DFT results

At the EAM (force field) level, TaTiMo₂ in P2/m shows a volume of 16.6 Å³ per atom.
At the MACE-MPA-0 (machine-learned potential) level, ordered ZnScAl₀.₅Ga₀.₅O₄ in Pm shows a volume of 11.4 Å³ per atom.
As measured, CsAu3S2 (P-3m1) has a volume of 28.11 Å³/atom (diffraction). According to DFT (PBE), CsAu₃S₂ in P3̄m1 has a volume of 33.2 Å³ per atom.
According to r2SCAN meta-GGA, Sr₂SnTiO₆ in I4/m has a volume of 12.6 Å³ per atom.
According to WC, AuCuIn4 in I422 has a volume of 20.7 Å³ per atom.
According to DFT (PBEsol), CeZnCuO4 in I4mm has a volume of 11.9 Å³ per atom.
At the PBE+D3(BJ) level, Cd2SbBr in P3m1 shows a volume of 30.2 Å³ per atom.
In the lab, BaMg2Bi2 (P-3m1) shows a volume of 33.63 Å³/atom (diffraction). At the DFT (PBE) level, BaMg₂Bi₂ in P3̄m1 shows a volume of 35.0 Å³ per atom.
At the r2SCAN meta-GGA level, ScVMnOs in F-43m (remark: doubtful) shows a volume of 15.3 Å³ per atom.
At the DFT (PBEsol) level, V₂CO in R3̄m shows a volume of 9.0 Å³ per atom.
At the PBE+D3(BJ) level, GaB₅N₄P₂ in Cm (at a pressure of 2 GPa) shows a volume of 11.4 Å³ per atom.
Experiment gives MoP (P-6m2) a volume of 14.35 Å³/atom (diffraction). At the optB88-vdW level, hexagonal MoP shows a volume of 14.7 Å³ per atom.
At the SevenNet-0 (machine-learned potential) level, FeCo3PdNi3 in P-4m2 shows a volume of 11.4 Å³ per atom.
According to DFT (PBEsol), Hf3W3Al2C4 in P3m1 has a volume of 13.2 Å³ per atom.
According to DFT (PBEsol), SnGeO4 in Cmmm has a volume of 11.1 Å³ per atom.
In experiments on ScP (Fm-3m), the volume is 18.74 Å³/atom (diffraction). At the DFT-LDA level, ScP in P63/mmc shows a volume of 21.8 Å³ per atom.